Task: estimate the RS-DDH result for BaMgTiSe4 (P4/nbm).
Answer: calculated smallest direct gap 3.581 eV

Task: estimate the GLLB-SC result for Cu3TaS2Te2 (Cmm2) (at 2 GPa).
Answer: calculated smallest direct gap 2.292 eV

Task: estimate the DD-RSH-CAM result for tetragonal KNaLi2S2 (#99).
Answer: calculated smallest direct gap 4.662 eV

Task: estimate the DFT (r2SCAN) result for trigonal ordered ZnS0.25Se0.75 (#156) (at 1.5 GPa).
Answer: calculated smallest direct gap 2.050 eV

As measured, CoSb3 (skutterudite, Im-3) at ambient pressure has a band gap of 0.04 eV (single crystal, Shubnikov-de Haas).
Task: estimate the DFT (r2SCAN) result for cubic cobalt triantimonide (CoSb3) (#204) (at 1 GPa).
Answer: calculated smallest direct gap 0.467 eV

Task: estimate the hybrid DFT (HSE06) result for trigonal Sr3Ag2Cd2P4 (#164).
Answer: calculated smallest direct gap 0.713 eV, VRH shear modulus G 38.22 GPa, VRH-averaged elastic modulus E 94.29 GPa, single-crystal elastic constant C11 129.4 GPa, single-crystal elastic constant C12 42.04 GPa and single-crystal elastic constant C13 28.50 GPa

Q: What does DFT-LDA give for monoclinic Cd3Zn3S2Te4 (#8) (remark: doubtful: the gap is so narrow that the bands may be crossed or inverted)?
A: The calculated smallest direct gap is 0.099 eV.

Experimentally, Ar (solid, Fm-3m) has a band gap of 14.16 eV.
Task: estimate the PBE0-1/3 result for hcp argon (#194).
Answer: calculated smallest direct gap 11.76 eV

In experiments on AgAlS2 (I-42d), the band gap is 3.19 eV (the energy of the direct band-edge exciton, at 300 K, by thermoreflectance spectroscopy, on a single crystal).
Task: estimate the hybrid DFT (HSE06) result for rhombohedral silver aluminum sulfide (AgAlS2) (#166).
Answer: calculated smallest direct gap 3.230 eV

Q: What does hybrid DFT (HSE06) give for rhombohedral Ba2YSbO6 (#148) (on the lattice of Ba2BiSbO6)?
A: The calculated smallest direct gap is 5.155 eV.

In experiments on GaAl2N3 (alloy, P63mc), the band gap is 4.87 eV (film, optical transmittance and reflectance).
Q: What does mBJ give for trigonal GaAl2N3 (#156) (+2% biaxial strain in the (0001) plane)?
A: The calculated smallest direct gap is 3.888 eV.

Q: What does DFT (r2SCAN) give for GeSiO4 (I41md) (+2% uniaxial strain along [110], other dimensions held)?
A: The calculated smallest direct gap is 3.802 eV.

Q: What does CAM-B3LYP give for Ba2ScAgO4 (P4/mmm)?
A: The calculated smallest direct gap is 6.415 eV.

In experiments on Ga0.2Al0.8Sb (alloy, F-43m), the band gap is 1.49 eV (300 K, cast ingot, p-type 8.6e17 to 2.8e18 cm-3, optical).
Q: What does hybrid DFT (HSE06) give for tetragonal ordered Ga0.2Al0.8Sb (#82)?
A: The calculated smallest direct gap is 1.891 eV.

As measured, unstrained ScCuO2 (3-layer polytype, R-3m) has an optical gap of 3.88 eV (powder, UV-vis absorption spectra).
Task: estimate the hybrid DFT (HSE06) result for delafossite ScCuO2 (#166) (-3.6% uniaxial strain along [0001], other dimensions held).
Answer: calculated smallest direct gap 3.654 eV

Q: What does hybrid DFT (HSE06) give for cubic MgTiRhAl (#216) (on the lattice of MgTiRhGa)?
A: The calculated smallest direct gap is 1.890 eV.